At the LDA level, SnWS4 (P-6m2) shows a mean density of states in a window of roughly ±0.2 eV centred on E_F of 0.088 states/eV per atom.
At the SCAN+rVV10 level, L12 TiIr3 (Pm-3m) shows a mean density of states in a window of roughly ±0.2 eV centred on E_F of 0.582 states/eV per atom and a mean magnitude of the group velocity on the Fermi surface of 5.326 10⁵ m/s.
In the lab, CoPt (P4/mmm) shows an ordered moment of 1.7 μB (for Co, on a powder). According to LDA+SOC, L10 CoPt (P4/mmm) has a mean density of states in a window of roughly ±0.2 eV centred on E_F of 1.252 states/eV per atom, a maximum local spin moment of 1.729 μ_B and a largest magnitude of the atomic orbital moment μ_L of 0.088 μ_B.
At the revTPSS level, AlLaPtAu (R3m) shows a mean density of states in a window of roughly ±0.2 eV centred on E_F of 0.554 states/eV per atom and a mean magnitude of the group velocity on the Fermi surface of 5.803 10⁵ m/s.
At the TM level, delafossite PdCoO2 (R-3m) (+1.5% uniaxial strain along [0001]) shows a mean density of states in a window of roughly ±0.2 eV centred on E_F of 0.149 states/eV per atom.
At the HSE12s level, PdCu4 (I4/m) shows a mean density of states in a window of roughly ±0.2 eV centred on E_F of 0.235 states/eV per atom.
At the PBEsol level, TiZrCrRu (P4mm) shows a mean density of states in a window of roughly ±0.2 eV centred on E_F of 0.984 states/eV per atom, a mean magnitude of the group velocity on the Fermi surface of 3.427 10⁵ m/s, a spin polarisation in the vicinity of the Fermi level of -44.32 %, a Hill-averaged shear modulus G_H of 73.47 GPa, a VRH Young's modulus of 192.1 GPa and a single-crystal elastic constant C11 of 291.0 GPa.
According to optB86b-vdW, Ru2GeAl (P4/mmm) (on the lattice of Ru2GeSn) has a mean density of states in a window of roughly ±0.2 eV centred on E_F of 0.655 states/eV per atom and a mean magnitude of the group velocity on the Fermi surface of 4.035 10⁵ m/s.